First-principles data

At the rev-vdW-DF2 level, a two-dimensional structure of WSSe (C2/m) (1-layer) shows a computed Eg^dir of 1.652 eV. When WSSe (alloy, P63/mmc) is measured, the optical gap is 1.77 eV (1 layer, micro-photoluminescence peak).

At the HSE06@PBE level, the (11-20) surface of InAl2P2As (P3m1) (6.0 Å film) shows a computed Eg^dir of 1.152 eV.

At the HSE06@PBE level, MgZnO2 (010) (C2/m) (film 4.6 angstroms in thickness) (remark: doubtful: the step to a band edge, which was taken from another method's bands, may not hold here) shows a computed Eg^dir of 1.831 eV. Experiment gives MgZnO2 (alloy, P63mc) a band gap of 4.5 eV (film).

At the optB88-vdW level, In2Ga2AlP5 (Imm2) shows a computed Eg^dir of 1.346 eV.

At the GGA-PBEsol level, Cu2GaAlO4 (10-10) (P-3m1) (film 7.6 angstroms in thickness) shows a computed Eg^dir of 1.566 eV.

At the optB88-vdW level, a two-dimensional structure of SnO (Pmn2_1) (4-layer stack) shows a computed Eg^dir of 2.096 eV. In the lab, bulk SnO (P4/nmm) shows a smallest direct gap of 2.27 eV.

According to GGA-PBEsol, the (001) surface of Cu4TiS4 (I-42m) (21.4 Å film) has a computed Eg^dir of 1.454 eV.

According to r²SCAN, HfZrO4 (001) (P2_1) (film 10.5 angstroms in thickness) has a computed Eg^dir of 2.693 eV.

According to GGA-PBEsol, ScAlN2 (P4/mmm) has a computed Eg^dir of 0.649 eV.

At the PBE0@PBE level, zincblende SiGe (110) (H-passivated thin film, t = 3.9 Å) shows a computed Eg^dir of 3.542 eV.

At the DFT-LDA level, Al2CTe (11-20) (R3m) (film 10.8 angstroms in thickness) shows a computed Eg^dir of 0.553 eV.

According to WC, the (010) surface of Al3InN4 (Cm) (8.0 Å film) has a computed Eg^dir of 1.586 eV.

At the HSE06@PBE level, alpha-GeTe (11-20) (R3m) (film 10.4 angstroms in thickness) shows a computed Eg^dir of 0.926 eV.

According to HSE06@PBE, a two-dimensional structure of W3S4Se2 (Cm) (2-layer stack) has a computed Eg^dir of 2.044 eV.

At the rSCAN level, CaMg2Sb2 (P-3m1) shows a computed Eg^dir of 1.933 eV.

At the GGA-PBE level, alpha-Li3N (10-10) (film 18.8 angstroms in thickness) (remark: doubtful: the cell may not be fully relaxed) shows a computed Eg^dir of 1.113 eV.

At the GGA-PBEsol level, the (11-20) surface of TlBiTe2 (R-3m) (9.0 Å film) shows a computed Eg^dir of 0.904 eV.

At the HSE06@PBE level, SnSiO4 (P-42_1m) shows a computed Eg^dir of 3.925 eV.

According to rev-vdW-DF2, PbSnSSe (11-20) (R3m) (film 8.4 angstroms in thickness) has a computed Eg^dir of 1.005 eV.

At the HSE06@PBE level, 2H-WS2 (P6_3/mmc) shows a computed Eg^dir of 2.264 eV. Experiment gives it a smallest direct gap of 1.98 eV (300 K, A exciton transition energy, exciton binding not added).

At the HSE06@PBE level, LaLuO3 (11-20) (P3m1) (film 5.6 angstroms in thickness) shows a computed Eg^dir of 4.447 eV. Measurements on LaLuO3 (Pnma) find an optical gap of 5.6 eV (at an unstated temperature, on a single crystal).

According to HSE03, TiSnO4 (I-4m2) has a computed Eg^dir of 3.984 eV.

According to HSE06@PBE, a two-dimensional structure of Sb4Se5S (Pmn2_1) (1-layer) has a computed Eg^dir of 1.457 eV.

According to GLLB-SC, MgCd2PAs (11-20) (P3m1) (film 4.2 angstroms in thickness) has a computed Eg^dir of 2.142 eV.